{"formula": "Na2PdC2(11-20)", "sg": "#164", "case": "slab thickness = 8.9 Å", "xc": "PET-OMat-S+D3(BJ) (machine-learned potential)", "specific surface energy [J m-2]": 0.63}
{"formula": "CdZnO2(11-20)", "sg": "#156", "case": "slab thickness = 8.4 Å", "xc": "MACE-MPA-0 (machine-learned potential)", "specific surface energy [J m-2]": 0.60}
{"formula": "In5NAs4", "sg": "#8", "case": "neutral V_As (site 4 of 4), periodic cell with 30 atoms", "xc": "DFT (LDA)", "average DOS within approximately ±0.4 eV of the Fermi level [states/eV per atom]": 0.144}
{"formula": "NbPt2Se6", "sg": "#164", "case": "Bi_Pt, 25% Bi doping", "xc": "rev-vdW-DF2", "remark": "doubtful", "c [angstrom]": 17.00}
{"formula": "Nb2W3Mo2(100)", "sg": "#12", "case": "slab thickness = 4.9 Å", "xc": "DFT (LDA)", "calculated VBM–CBM gap [eV]": 0.00}
{"formula": "PbCdSTe(11-20)", "sg": "#160", "case": "slab thickness = 6.4 Å", "xc": "DFT-PBE", "mean nearest-neighbour distance [angstrom]": 2.693, "film thickness (nucleus to nucleus) [angstrom]": 5.373, "minimum atomic pair distance r_min [angstrom]": 2.519}
{"formula": "wurtzite AlN", "sg": "P63mc", "case": "neutral N vacancy, 36-atom cell", "xc": "RPBE", "net spin magnetic moment per cell [μ_B]": 1, "largest atomic spin magnetic moment [μ_B]": 0.166}
{"formula": "ScCu2InO4", "sg": "#164", "case": "neutral V_Cu, periodic cell with 32 atoms", "xc": "DFT-PBEsol", "remark": "doubtful", "net spin magnetic moment per cell [μ_B]": 0.000, "largest atomic spin magnetic moment [μ_B]": 0.000}
{"formula": "RuCuAl4", "sg": "P4/nmm", "case": "(100) surface, 8.3 Å film", "xc": "DFT-PBE", "work function Φ [eV]": 4.14}
{"formula": "InAlO3", "sg": "P63/mmc", "case": "neutral O interstitial, 30-atom cell, from the pure elements", "xc": "MACE-MPA-0 (machine-learned potential)", "remark": "doubtful", "E_form [eV]": 1.80}
{"formula": "Ag8O3F", "sg": "#164", "xc": "SevenNet-l3i5 (machine-learned potential)", "Debye temperature from elastic wave velocities [K]": 240.8}
{"formula": "ScGaZnO4(11-20)", "sg": "#160", "case": "slab thickness = 8.2 Å", "xc": "DFT-r2SCAN", "VBM depth below vacuum [eV]": 6.07}
{"formula": "SiGe(001)", "sg": "#15", "case": "H-capped slab of thickness 8.3 Å", "xc": "DFT (LDA)", "VBM depth below vacuum [eV]": 5.10}
{"formula": "NiCuAl(010)", "sg": "#8", "case": "slab thickness = 6.8 Å", "xc": "AM05", "work function Φ [eV]": 4.09}
{"formula": "rock-salt lead(II) selenide", "sg": "#225", "xc": "DFT-HSE06", "calculated VBM–CBM gap [eV]": 0.55, "measured": "band gap 0.27 eV (halite)"}
{"formula": "3R-zirconium dichloride", "sg": "#160", "case": "2D sheet, 3L", "xc": "PBE+D3(BJ)", "energy of cleavage [J m-2]": 0.33}
{"formula": "BaSr2Ti3O9", "sg": "#164", "case": "Sb_Ti (site 1 of 2), 1 out of 9", "xc": "DFT-PBE", "length of lattice vector a [angstrom]": 5.636, "c [angstrom]": 6.894, "average bond length at the dopant site (6 nearest neighbors) [angstrom]": 1.993, "lattice volume change on a per-atom basis [%]": 1.439}
{"formula": "HfNi3(0001)", "sg": "#194", "case": "slab thickness = 6.4 Å", "xc": "DFT-PBE", "specific surface energy [J m-2]": 2.02}
{"formula": "CoCuInSb", "sg": "#31", "case": "Hg_In, 1 out of 8", "xc": "DFT-PBE", "length of lattice vector a [angstrom]": 3.978, "b [angstrom]": 5.100, "c [angstrom]": 7.153, "average bond length at the dopant site (6 nearest neighbors) [angstrom]": 2.688, "lattice volume change on a per-atom basis [%]": 0.112}
{"formula": "Au2WS4", "sg": "#111", "xc": "DFT-PBE", "m_h* (harmonic average over directions) [m_0]": 0.671}
{"formula": "SeO3 (selenium trioxide)", "sg": "#12", "xc": "PBE+D3(BJ)", "Γ-point frequency of the computational cell's topmost phonon branch [cm-1]": 708.4}
{"formula": "FeSiO3 (ferrous metasilicate)", "sg": "#15", "case": "(001) face, slab thickness = 7.5 Å", "xc": "r²SCAN+rVV10", "CBM depth below vacuum [eV]": 4.63}
{"formula": "Zr (zirconium)", "case": "film, in (0001) orientation,, roughly 8 Å in thickness, outermost Zr sites occupied by Ta", "xc": "revPBE", "average DOS within approximately ±0.2 eV of the Fermi level [states/eV per atom]": 1.632}
{"formula": "Ba4TiFeTa2O12", "sg": "#139", "xc": "SevenNet-0 (machine-learned potential)", "v_t (polycrystal) [km s⁻¹]": 3.106, "Debye temperature from elastic wave velocities [K]": 426.7}
{"formula": "Sc3In2N5", "sg": "#12", "case": "neutral N_i, periodic cell with 30 atoms", "xc": "DFT-r2SCAN", "calculated gap between the highest occupied and lowest unoccupied levels [eV]": 0.361}
{"formula": "InB3P2Sb2", "sg": "#160", "case": "Mg_In, 1 out of 4", "xc": "PW91", "remark": "doubtful: it includes the strain energy of another functional's geometry", "substitutional energy [eV]": -0.99}
{"formula": "SrNiO2", "sg": "#63", "xc": "rigid-ion Morse (force field)", "remark": "doubtful: it relaxed to a cell whose proportions differ from the given one's by over 8%", "mean atomic volume [A^3/atom]": 14.7, "measured": "volume 14.34 Å³/atom (diffraction)"}
{"formula": "cubic Mo4GaS8(001)", "case": "slab thickness = 4.8 Å", "xc": "r²SCAN+D3(BJ)-ATM", "remark": "doubtful", "VBM depth below vacuum [eV]": 5.01}
{"formula": "MgCd2ZnS4", "sg": "#156", "xc": "PBE+U", "calculated largest energy gap near the Fermi level [eV]": 1.596, "calculated gap between the highest occupied and lowest unoccupied levels [eV]": 1.596}
{"formula": "HfZrN2", "sg": "P4/mmm", "case": "(110) surface, 4.5 Å film", "xc": "MACE-MPA-0 (machine-learned potential)", "specific surface energy [J m-2]": 1.35}
{"formula": "Ce2NAs", "sg": "R-3m", "xc": "PET-OMat-S (machine-learned potential)", "C44 [GPa]": 66.19, "Poisson's ratio (Voigt–Reuss–Hill average)": 0.285, "longitudinal wave velocity of the polycrystalline aggregate [km s⁻¹]": 4.665, "v_t (polycrystal) [km s⁻¹]": 2.559, "Debye temperature from elastic wave velocities [K]": 309.6}
{"formula": "Mg3ZnO4(11-20)", "sg": "#156", "case": "slab thickness = 4.9 Å", "xc": "r²SCAN+D4", "remark": "doubtful: it includes the strain energy of another functional's geometry", "specific surface energy [J m-2]": 1.50}